First-principles data

Task: estimate the LDA result for tetragonal rubidium aluminate(1 1 0) surface [#122] (15.8 Å film).
Answer: ionization energy 4.91 eV

Task: estimate the PBEsol result for HfPtNiIn [F-43m].
Answer: bulk modulus 176 GPa

Task: estimate the PBEsol result for tetragonal ordered Mg0.8Hg0.2Se0.2Te0.8 [#82].
Answer: theoretical band gap 1.62 eV

Q: What does r2SCAN give for substitutional Hf in α-elemental tantalum (1 in 32)?
A: The density of states within about 0.4 eV of the Fermi level is 1.274 states/eV per atom.

Task: estimate the r2SCAN+D3(BJ)+SOC result for the (001) surface of MgY2F8 [C2/m] (12.9 Å film).
Answer: electron affinity 0.91 eV

Q: What does PBEsol give for neutral interstitial Pd in triclinic MgPd4As2 [#1] (28-atom cell)?
A: The density of states within about 0.4 eV of the Fermi level is 0.361 states/eV per atom.

Q: What does MS-PBEl give for orthorhombic NbSn(0 0 1) surface [#63] (11.1 Å film)?
A: The work function is 3.59 eV.

Task: estimate the r2SCAN+SOC result for the (11-20) surface of V4W [R-3m] (8.5 Å film).
Answer: work function 4.86 eV

Task: estimate the r2SCAN-L result for a neutral Sb vacancy (site 2 of 4) in monoclinic ordered In0.25Ga0.75Sb [#6] (32-atom cell, from the pure elements) (remark: doubtful: it includes the strain energy of another functional's geometry).
Answer: formation energy 2.37 eV

Q: What does r2SCAN give for Ga2AlB2P5 [Cm]?
A: The theoretical widest gap near the Fermi level is 0.996 eV and the theoretical gap between filled and empty levels is 0.996 eV.

Q: What does r2SCAN+rVV10 give for a neutral Al vacancy (site 4 of 5) in monoclinic Ti3CoAl8 [#10] (24-atom cell)?
A: The density of states within about 0.4 eV of the Fermi level is 0.556 states/eV per atom.

Q: What does r2SCAN+SOC give for MoRuAl [I4mm]?
A: The formation energy is -0.41 eV/atom.

Q: What does Hartree-Fock give for triclinic ordered Cd0.2Mg0.2Zn0.6O [#1]?
A: The onset of strong absorption (10 per μm) is 10.86 eV, the reflectance at 589 nm is 4.394 %, the refractive index at 589 nm is 1.530, the extinction coefficient at 589 nm is 0.000, the refractive index at 193 nm is 1.590 and the extinction coefficient at 193 nm is 0.000.

Task: estimate the PET-MAD-S 1.6 (machine-learned potential) result for monoclinic PtPd3P [#12].
Answer: lowest optical phonon at the zone centre (negative if imaginary) 14.62 cm⁻¹

Q: What does MACE-MPA-0 (machine-learned potential) give for tetragonal V2Pd3 [#139]?
A: The lowest optical phonon at the zone centre (negative if imaginary) is 78.06 cm⁻¹.

Q: What does r2SCAN give for a neutral Sb vacancy (site 2 of 3) in monoclinic Ga7P4Sb3 [#8] (42-atom cell, from the pure elements) (remark: doubtful)?
A: The formation energy is 2.50 eV.

Task: estimate the r2SCAN result for a neutral C vacancy in a sheet of Ti2CF2 (45-atom cell).
Answer: work function 4.56 eV

Task: estimate the PBEsol result for cubic Sr4Po3S [#221].
Answer: mean electronic relative permittivity 6.621, long-wavelength refractive index (mean over directions) 2.573 and birefringence (extraordinary less ordinary index) 0.000

Q: What does HSE06 give for tetragonal Cu2AlBSe4(1 0 0) surface [#82] (5.4 Å film) (remark: doubtful: the cells may differ in a second way, such as a distortion that only some of them made, so their differences needn't come from the stated change)?
A: The ionization energy is 6.12 eV.

Task: estimate the HSE06 result for rhombohedral Ta2W3(10-11) surface [#166] (15.0 Å film).
Answer: work function 3.50 eV

Q: What does r2SCAN give for a neutral Cr vacancy in tetragonal CrIr2Rh [#139] (32-atom cell)?
A: The mean outward shift of the defect site's first shell of neighbours is -0.019 Å and the largest shift of a host atom is 0.032 Å.

Q: What does MACE-MPA-0 (machine-learned potential) give for hexagonal Zr3Pt2NiAl3 [#189]?
A: The shear modulus (Hill average) is 46.60 GPa, the Young's modulus (Hill average) is 125.9 GPa, the elastic constant C11 is 202.4 GPa, the elastic constant C12 is 92.43 GPa, the elastic constant C13 is 130.5 GPa and the elastic constant C33 is 153.9 GPa.

Task: estimate the OFR2 result for a neutral Ag interstitial in Ba2Pd3AgSb4 [P-4m2] (30-atom cell, from the pure elements) (remark: doubtful: it includes the strain energy of another functional's geometry).
Answer: formation energy 1.17 eV

Q: What does HSE06 give for orthorhombic Cd2ZnSeTe2 [#36]?
A: The volume is 30.8 Å³/atom.

Task: estimate the r2SCAN result for monoclinic KLiCdO2 [#12].
Answer: formation energy -1.50 eV/atom

Q: What does HSE12 give for a neutral O interstitial in rhombohedral BaCa2Zn2Ga2 [#166] (28-atom cell) (remark: doubtful: the average over energy may be far from the value at the Fermi level itself, and can even change the other way)?
A: The density of states within about 0.4 eV of the Fermi level is 0.339 states/eV per atom.

Q: What does HSE06 give for orthorhombic HgZn2Te3(0 1 0) surface [#44] (13.2 Å film)?
A: The surface energy is 0.26 J/m2.

Task: estimate the PBEsol result for TaNbW2 [Fm-3m].
Answer: density of states within about 0.2 eV of the Fermi level 0.662 states/eV per atom, mean Fermi velocity 7.357 10⁵ m/s, shear modulus (Hill average) 80.69 GPa, Young's modulus (Hill average) 219.1 GPa, elastic constant C11 396.7 GPa and elastic constant C12 185.9 GPa

Task: estimate the HSE06 result for orthorhombic discandium trisulfide [#70].
Answer: theoretical band gap 2.00 eV
In the lab, it shows a band gap of 2.8 eV.

Q: What does r2SCAN+rVV10 give for a Zn-for-Al substitution (next to 12 Al) in cubic AuAl7 [#225] (1 in 56)?
A: The substitution energy is 0.28 eV.

Task: estimate the optPBE-vdW result for the (100) surface of orthorhombic LuFeO3 [Pnma] (11.0 Å film) (remark: doubtful).
Answer: work function 4.84 eV
Experimentally, LuFeO3 (hexagonal, P63cm) has a work function of 4.6 eV (film, (001) face, UPS).

Q: What does PBEsol+DMFT give for hexagonal FeIrGa(10-10) surface [#189] (10.3 Å film)?
A: The largest lasting moment of a d shell in the paramagnet is 2.439 μB and the largest instantaneous moment of a d shell is 2.729 μB.